Calculated properties

PET-OMat-S (machine-learned potential) predicts that Fe4Co2PdNi3 (Amm2) (remark: without LO-TO splitting) has a highest zone-center phonon frequency of 274 cm-1.
DFT-r2SCAN gives Co3Ag2Cu2 (I4mm) a lattice constant a of 2.691 Å, a lattice constant c of 25.20 Å, a density of 9.456 g/cm³ and a mean distance to the nearest neighbour of 2.517 Å.
MS0 gives β-acetonitrile (C2H3N) (+1.5% uniaxial strain parallel to [010]) a theoretical smallest direct gap of 7.404 eV.
SevenNet-0 (machine-learned potential) gives Pd3AuIn5Sn3 (Cm) a bulk modulus of 64 GPa.
DFT-r2SCAN gives Ge2PbCl7F (Cm) a theoretical smallest direct gap of 2.518 eV.
DSH predicts that Li3AuI4 (Amm2) has a theoretical band gap of 4.0 eV.
DFT-r2SCAN predicts that Ti3Ru2Ga3 (P-62m) has a volume of 16 Å³/atom.
PET-OMat-S (machine-learned potential) gives KTl2TaSe4 (I-42m) a lowest optical phonon at the zone centre (negative if imaginary) of 26.48 cm⁻¹.
DFT-PBEsol predicts that Mg2CdHgSeTe3 (Pm) has a volume of 32 Å³/atom.
DFT (LDA) gives VCu5 (Cmmm) (lattice fixed to that of VIr5) a net magnetic moment of 0.4 μB/atom.
DFT-HSE06 gives AsSb2Se4 (R-3m) (on the lattice of AsSb2Te4) a theoretical band gap of 0.0 eV.
DFT (LDA) gives fcc Ar (Fm-3m) a mean electron effective mass of 0.50 m_e. When it is measured, the electron mass is 0.45 m_e (solid, from Wannier series of methyl iodide impurity, impurity absorption spectra).
DFT-HSE06 gives Ni2GeO4 (Fd-3m) (+3% uniaxial strain along [110], other dimensions held) a theoretical band gap of 3.7 eV.
mBEEF predicts that Ag2MnWO6 (R3) has a net magnetic moment of 0.3 μB/atom.
DFT-r2SCAN gives Fe3GaN (Cmcm) (+1.5% biaxial strain parallel to (001)) a net magnetic moment of 1.4 μB/atom.
r2SCAN+rVV10 gives WSn2PtS8 (P2/m) a mean distance from the W site to its 6 nearest neighbours of 2.429 Å.
DFT-HSE06 predicts that α-NbO2 (I41/a) (+1% biaxial strain in the (001) plane) has a lowest optical phonon at the zone centre (negative if imaginary) of 77.35 cm⁻¹.
PBEsol+D3(BJ) gives Ca4SbBr5 (C2/m) (+3% uniaxial strain parallel to [010]) a mean electron effective mass of 0.52 m_e.
r2SCAN-L predicts that V5OsSi2 (P-4m2) has a density of states within about 0.2 eV of the Fermi level of 0.495 states/eV per atom.
DFT-r2SCAN predicts that ordered ZrSi1.25Ge0.75 (Cm) has a lattice constant a of 7.466 Å, a lattice constant b of 7.397 Å, a lattice constant c of 7.754 Å, a density of 5.779 g/cm³, a mean distance to the nearest neighbour of 2.612 Å and a β of the conventional cell of 103.9 °.
SG4 predicts that ordered LaZn3Si0.5Ge0.5 (Amm2) has a density of states within about 0.2 eV of the Fermi level of 0.272 states/eV per atom.
GFN1-xTB (tight binding) predicts that Cu2CdCl4 (I-42m) has a volume of 24 Å³/atom.
GW (G₀W₀@r2SCAN) predicts that ordered Sc0.375Ga0.125Al0.5N (Cm) ((010)-plane biaxial strain: +2%, cell clamped out of plane) has a theoretical band gap of 4.2 eV.
MACE-MPA-0 (machine-learned potential) gives NiPd3Te6 (R3m) a volume of 24 Å³/atom.
rev-vdW-DF2 gives tungsten disulfide (R-3m) a formation energy of -0.7 eV/atom. In experiments on WS2 (P63/mmc), the formation enthalpy is -259.4 kJ/mol, or -0.8962 eV/atom (thermochemical tables).
r2SCAN+SOC predicts that ordered Cd0.5Hg0.5S (Pna2_1) (-1.5% biaxial strain parallel to (001)) has a hole mass (harmonic mean over directions) of 0.358 m_e.
LDA+SOC predicts that TaCrIr6 (P4/mmm) has a density of states within about 0.2 eV of the Fermi level of 0.723 states/eV per atom, a largest spin moment on one atom of 1.427 μB and a largest orbital moment on one atom, in size of 0.025 μB.
CHGNet 0.3.0 (machine-learned potential) predicts that Sr2FeZnO6 (Fm-3m) has a shear modulus (Hill average) of 41.44 GPa, a Young's modulus (Hill average) of 111.0 GPa, a Poisson's ratio (Hill average) of 0.340, a longitudinal speed of sound in a polycrystal of 5.645 km/s, a transverse speed of sound in a polycrystal of 2.782 km/s and an elastic Debye temperature of 404.3 K.
PET-MAD-S 1.6+D3(BJ) (machine-learned potential) predicts that C28H12F4N4O2S2 (P-1) (external pressure of 3 GPa) has a volume of 10 Å³/atom. In experiments on C28H12F4N4O2S2 (P-1) at ambient pressure, the volume is 11.58 Å³/atom (298 K, diffraction).
r2SCAN+D3(BJ) predicts that cinnabar-type mercury selenide has a lowest optical phonon at the zone centre (negative if imaginary) of 29.23 cm⁻¹.
MACE-MPA-0 (machine-learned potential) gives Ba2Ir3O8 (C2/m) (-1.2% biaxial strain parallel to (001)) a volume of 15 Å³/atom.
PET-OMat-S (machine-learned potential) gives ordered Ta0.5Nb0.5W2Mo (P-4m2) a shear modulus (Hill average) of 105.2 GPa, a Young's modulus (Hill average) of 277.8 GPa, an elastic constant C11 of 393.5 GPa, an elastic constant C12 of 205.2 GPa, an elastic constant C13 of 175.6 GPa and an elastic constant C33 of 424.6 GPa.